Measurements on BiTaO4 (phase not stated) find a density of 9.149 g/cm³ (from XRD lattice parameters). Calculations on BiTaO4 [Pnna] with DFT-r2SCAN yield a density ρ of 9.06 g/cm3, an E_hull (compound itself excluded from the hull) of -32 meV/atom and an atomisation energy per atom of 6.03 eV atom⁻¹.
Calculations on VB2 [I41/amd] with DFT-r2SCAN yield a phonon-limited resistivity at 300 K along the most conductive direction (r2SCAN) of 12.38 micro-ohm cm, a maximum-to-minimum directional resistivity ratio from the r²SCAN functional of 1.03, a phonon contribution to the electrical resistivity at 77 K (Ziman formula) of 0.60 micro-ohm cm, a phonon-limited temperature coefficient of resistivity α (r2SCAN, 300 K) of 0.469 % per K, a Drude momentum relaxation time at T = 300 K calculated with r²SCAN of 11.0 fs and a plasma energy ħω_p (r2SCAN) of 5.94 eV.
With r2SCAN+rVV10, we obtain for orthorhombic Ag1 Bi1 Cl2 S1 [Cmcm, No. 63] a density ρ of 5.89 g/cm3, an E_hull (compound itself excluded from the hull) of -25 meV/atom and an atomisation energy per atom of 3.09 eV atom⁻¹.
As measured, Bi2S3 (Pnma) has a static permittivity of 100 (single crystal). With r2SCAN+D4, we obtain for rhombohedral bismuth(III) sulfide (Bi2S3) [R-3m, No. 166] a total (electronic + ionic) dielectric constant of 56.
With r2SCAN+rVV10, averaged at 300 K, we obtain for Ga3AsTe2Br2 [P3m1] a direction-averaged hole mass of 1.00 m_0.
With r2SCAN+rVV10, we obtain for rhombohedral Ba1 K2 Na2 Sb2 [R-3m, No. 166] an E_hull (compound itself excluded from the hull) of 23 meV/atom.
Calculations on MnFe2As [P4/mmm] with DFT-r2SCAN yield an rms electron velocity at the Fermi level of 4.52 10⁵ m/s and a majority-minus-minority spin difference in the squared Drude plasma frequency Δ(ω_p²) of 14.2 eV².
Experimentally, TiO (Fm-3m) has a volume of 9.11 Å³/atom (diffraction). Calculations on TiO [Pm-3m] with r2SCAN+rVV10 yield a cell volume per atom of 11 Å^3/atom.
Calculations on monoclinic B2 F7 K1 [C2, No. 5] with r2SCAN+rVV10 yield an E_hull (compound itself excluded from the hull) of 21 meV/atom.
Calculations on hexagonal Al1 Si1 Sr1 [P-6m2, No. 187] with phonons alone in PBEsol, at 300 K yield an electron MFP at 300 K of 4.3 nm.
Calculations on rhombohedral Bi2 Br1 Se1 [R-3m, No. 166] with r2SCAN+rVV10 yield a net magnetization of 0.0 μB per atom.
With Boltzmann equation in PET-MAD, on a structure that the potential relaxed and DFT didn't, we obtain for Y2O3 [C2/m] (temperature: 300) a relative coherence contribution to the lattice thermal conductivity at 300 K (BTE, machine-learned potential) of 19 %, a proportion of heat-carrying phonon scattering due to 4-phonon interactions at 300 K (Peierls-Boltzmann equation, machine-learning force field) of 11 % and a Λ at κ_cum/κL = 0.5 (MLP-based phonon BTE, 300 K) of 14.5 nm.
With DFT-r2SCAN, we obtain for orthorhombic B4 Mo3 Sc1 [Amm2, No. 38] a density ρ of 7.27 g/cm3, an E_hull (compound itself excluded from the hull) of 50 meV/atom and a density of states at the Fermi level of 0.35 per eV per atom.
Calculations on rhombohedral PZT 50/50 (Pb2ZrTiO6) [R3, No. 146] with DFT-HSE06 yield a calculated Eg of 3.9 eV.
With DFT-r2SCAN, we obtain for Te7O12F4 [P1] a cell volume per atom of 16 Å^3/atom.
Calculations on orthorhombic P1 Pt1 Zr1 [Pnma, No. 62] (wavelength: 633, thickness: 10) with DFT-PBEsol yield a minimum ħω_p over polarizations of 2.59 eV, a ratio of the second-largest to the largest principal plasma energy of 0.94, an optical reflectivity at a wavelength of 633 nm of 50 %, a −ε1/ε2 at 633 nm of 0.00, a L* of 76 and a CIELAB a* of -1.